Simulation summary

compound & symmetry & system & functional & remark & result & experiment \\
\hline
Ir$_{2}$CoFe$_{13}$ & #123 & - & rev-vdW-DF2 & - & D(E) averaged from about 0.4 eV below to about 0.4 eV above E$_{F}$ 0.928 states/eV per atom; degree of spin polarisation around E$_{F}$ 5.03 %; largest local magnetic moment (spin contribution) 2.460 μ_B & - \\
ordered Mn$_{8}$Sn$_{0.5}$Ge$_{0.5}$ & #12 & [010] axis strained uniaxially by +3.6% & r2SCAN & doubtful: the average over energy may be far from the value at the Fermi level itself, and can even change the other way & D(E) averaged from about 0.4 eV below to about 0.4 eV above E$_{F}$ 1.079 states/eV per atom & - \\
Ca3Ta2O3Se4 & P63 & on the lattice of Ca3Ta2O3S4 & vdW-DF-cx & doubtful: the average over energy may be far from the value at the Fermi level itself, and can even change the other way & D(E) averaged from about 0.4 eV below to about 0.4 eV above E$_{F}$ 0.265 states/eV per atom & - \\
Co$_{3}$Y & #166 & - & r2SCAN & - & D(E) averaged from about 0.4 eV below to about 0.4 eV above E$_{F}$ 0.891 states/eV per atom; degree of spin polarisation around E$_{F}$ -56.96 %; largest local magnetic moment (spin contribution) 1.772 μ_B & ordered moment 0.8 μB (single crystal, for Co, polarised neutron diffraction) \\
GaIn$_{5}$NAs$_{5}$ & #8 & - & r2SCAN & - & D(E) averaged from about 0.4 eV below to about 0.4 eV above E$_{F}$ 0.101 states/eV per atom & - \\
Sn$_{3}$Ag$_{2}$Au & #194 & in the AuCu$_{2}$Sn$_{3}$ lattice & MS2 & - & D(E) averaged from about 0.4 eV below to about 0.4 eV above E$_{F}$ 0.307 states/eV per atom & - \\
Pd$_{4}$Co & #87 & alternating spin-up and spin-down (101) planes & r2SCAN & - & D(E) averaged from about 0.4 eV below to about 0.4 eV above E$_{F}$ 1.462 states/eV per atom; largest local magnetic moment (spin contribution) 2.312 μ_B & - \\
Pd$_{9}$Mn$_{2}$Zr & #123 & [100] axis strained uniaxially by +2.4% & WC & - & D(E) averaged from about 0.4 eV below to about 0.4 eV above E$_{F}$ 0.735 states/eV per atom; degree of spin polarisation around E$_{F}$ 9.85 %; largest local magnetic moment (spin contribution) 3.841 μ_B & - \\
MgZr2Pt9 & P4/mmm & - & HSE06 & - & D(E) averaged from about 0.4 eV below to about 0.4 eV above E$_{F}$ 0.427 states/eV per atom & - \\
Cu$_{6}$Ba$_{3}$SiGe$_{2}$ & #12 & (001)-plane biaxial strain: +0.75% & HSE06 & - & D(E) averaged from about 0.4 eV below to about 0.4 eV above E$_{F}$ 0.298 states/eV per atom; mean in-plane stress σ$_{∥}$ (positive = tensile) 1.161 GPa & - \\
Al$_{2}$Ni$_{8}$P & #71 & - & TM & - & D(E) averaged from about 0.4 eV below to about 0.4 eV above E$_{F}$ 0.734 states/eV per atom & - \\
CrTiWC$_{3}$ & #187 & P$\bar{6}$m2 ordering, 14% unlike pairs & PBEsol & - & D(E) averaged from about 0.4 eV below to about 0.4 eV above E$_{F}$ 0.532 states/eV per atom; degree of spin polarisation around E$_{F}$ 10.35 %; G$_{VRH}$ 171.4 GPa; VRH-averaged elastic modulus E 436.4 GPa; largest local magnetic moment (spin contribution) 0.261 μ_B; ΔE vs. P3m1 order -0.110 meV per atom & - \\
Pb$_{2}$SnRh$_{6}$Ti$_{3}$ & #71 & - & r2SCAN+SOC & - & D(E) averaged from about 0.4 eV below to about 0.4 eV above E$_{F}$ 0.543 states/eV per atom & - \\
TiGe$_{2}$ & #62 & - & optB86b-vdW & doubtful: the cells may differ in a second way, such as a distortion that only some of them made, so their differences needn't come from the stated change & D(E) averaged from about 0.4 eV below to about 0.4 eV above E$_{F}$ 0.368 states/eV per atom & - \\
Si5S6 & C2/m & -0.8% uniaxial strain along [100] & PBEsol & - & D(E) averaged from about 0.4 eV below to about 0.4 eV above E$_{F}$ 0.282 states/eV per atom; E(ε) − E(0) 0.388 meV per atom; σ (uniaxial, tension positive) -0.826 GPa & - \\
ordered PtGe$_{0.5}$Sn$_{0.5}$ & #51 & - & PBEsol & - & D(E) averaged from about 0.4 eV below to about 0.4 eV above E$_{F}$ 0.399 states/eV per atom; ΔE vs. Pmmn order 50.78 meV per atom & - \\
AlPd$_{3}$PtIr$_{3}$ & #15 & - & BEEF-vdW & - & D(E) averaged from about 0.4 eV below to about 0.4 eV above E$_{F}$ 0.999 states/eV per atom & - \\
Au$_{2}$SrBa$_{3}$O & #12 & - & optB88-vdW & - & D(E) averaged from about 0.4 eV below to about 0.4 eV above E$_{F}$ 0.691 states/eV per atom & - \\
Pd$_{6}$Ti$_{2}$HfMg$_{3}$ & #65 & - & AM05 & - & D(E) averaged from about 0.4 eV below to about 0.4 eV above E$_{F}$ 0.855 states/eV per atom & - \\
NbW$_{3}$Se$_{8}$ & #187 & - & LDA & - & D(E) averaged from about 0.4 eV below to about 0.4 eV above E$_{F}$ 0.230 states/eV per atom & - \\
Ti$_{2}$WZr$_{2}$C$_{5}$ & #166 & under 12 GPa & r2SCAN+D3(BJ)-ATM+SOC & - & D(E) averaged from about 0.4 eV below to about 0.4 eV above E$_{F}$ 0.224 states/eV per atom & - \\
Au12Zn3Cu & Im-3m & - & OFR2 & doubtful: the k-mesh, or the interpolation on it, may be too coarse & D(E) averaged from about 0.4 eV below to about 0.4 eV above E$_{F}$ 0.328 states/eV per atom & - \\
In$_{3}$NAsSb & #8 & Cm ordering, 33% unlike pairs & PBEsol & - & D(E) averaged from about 0.4 eV below to about 0.4 eV above E$_{F}$ 0.197 states/eV per atom & - \\
RuFeZrSr$_{3}$O$_{9}$ & #156 & - & PBEsol & - & D(E) averaged from about 0.4 eV below to about 0.4 eV above E$_{F}$ 0.280 states/eV per atom; degree of spin polarisation around E$_{F}$ -36.09 %; largest local magnetic moment (spin contribution) 1.418 μ_B & - \\
Nb5B6 & Cmmm & - & LAK & - & D(E) averaged from about 0.4 eV below to about 0.4 eV above E$_{F}$ 0.266 states/eV per atom & - \\
Al$_{3}$NiCuIrY$_{3}$ & #189 & - & SOGGA & - & D(E) averaged from about 0.4 eV below to about 0.4 eV above E$_{F}$ 0.782 states/eV per atom & - \\
Sn$_{2}$VS$_{4}$Se$_{2}$ & #8 & FM spin arrangement & GAM & - & D(E) averaged from about 0.4 eV below to about 0.4 eV above E$_{F}$ 0.421 states/eV per atom; degree of spin polarisation around E$_{F}$ 68.14 %; largest local magnetic moment (spin contribution) 1.502 μ_B & - \\
Sr3Fe2O4Cl2 & I4/mmm & - & r2SCAN+rVV10 & - & D(E) averaged from about 0.4 eV below to about 0.4 eV above E$_{F}$ 0.226 states/eV per atom; degree of spin polarisation around E$_{F}$ -67.09 %; largest local magnetic moment (spin contribution) 3.452 μ_B & ordered moment 2.82 μB (for Fe) \\
Pt$_{5}$Co$_{3}$ & #65 & FM spin arrangement & SOGGA11 & - & D(E) averaged from about 0.4 eV below to about 0.4 eV above E$_{F}$ 1.313 states/eV per atom; degree of spin polarisation around E$_{F}$ -49.59 %; largest local magnetic moment (spin contribution) 1.977 μ_B & - \\
ordered Hf$_{0.5}$Ti$_{0.5}$Cr$_{2}$ & #51 & [100] axis strained uniaxially by -4.5% & vdW-DF-cx & - & D(E) averaged from about 0.4 eV below to about 0.4 eV above E$_{F}$ 0.743 states/eV per atom & - \\
NbTa3C2 & C2/m & +1.5% biaxial strain in the (001) plane & PBEsol & - & D(E) averaged from about 0.4 eV below to about 0.4 eV above E$_{F}$ 0.323 states/eV per atom; E(ε) − E(0) 9.391 meV per atom; mean in-plane stress σ$_{∥}$ (positive = tensile) 7.138 GPa & - \\
VMnWReTa$_{4}$ & #25 & - & r2SCAN & - & D(E) averaged from about 0.4 eV below to about 0.4 eV above E$_{F}$ 0.651 states/eV per atom & - \\